Simulation summary

LDA gives Au incorporated on the Bi sublattice (site 2 of 2) in trigonal GeBi4Te7 (P-3m1) (substitution level 1/12) a theoretical widest gap near the Fermi level of 0.222 eV and a theoretical gap between filled and empty levels of 0.051 eV. As measured, undoped GeBi4Te7 (layered, alternating Bi2Te3 quintuple and GeBi2Te4 septuple layers, PbBi4Te7 type, P-3m1) has a band gap of 0.17 eV (single crystal, 23 K, ARPES). DD-r²SCANH predicts that Cu incorporated on the Zr sublattice in monoclinic zirconium orthogermanate (C2/c) (substitution level 1/4) has a theoretical widest gap near the Fermi level of 3.575 eV, a net spin moment of the cell of 3 μB and a largest spin moment on one atom of 1.035 μB. rSCAN gives rhombohedral scandium indium aluminum nitride Sc4InAl3N8 (R3m) a theoretical widest gap near the Fermi level of 0.758 eV and a theoretical gap between filled and empty levels of 0.758 eV. HISS gives stannite Cu2HgSnS4 a theoretical widest gap near the Fermi level of 1.367 eV and a theoretical gap between filled and empty levels of 1.367 eV. Measurements on it find an optical gap of 0.9 eV (at an unstated temperature). HSE06 predicts that monoclinic rubidium gallium phosphide RbGaP (C2/m) has a theoretical widest gap near the Fermi level of 1.033 eV and a theoretical gap between filled and empty levels of 1.033 eV. LDA predicts that a neutral Pb vacancy (site 2 of 4) in Pb8S4Se3Te (P-1) (32-atom cell) has a theoretical widest gap near the Fermi level of 0.584 eV and a theoretical gap between filled and empty levels of 0.000 eV. PBEsol gives MgAg2SnSe4 (I-4) (remark: doubtful) a theoretical widest gap near the Fermi level of 0.475 eV. HSE06 predicts that S substituting for O (site 2 of 2) in KH4MnO2Cl3 (P-1) (1 in 8) has a theoretical widest gap near the Fermi level of 4.864 eV, a theoretical gap between filled and empty levels of 4.864 eV, a net spin moment of the cell of 20 μB and a largest spin moment on one atom of 4.435 μB.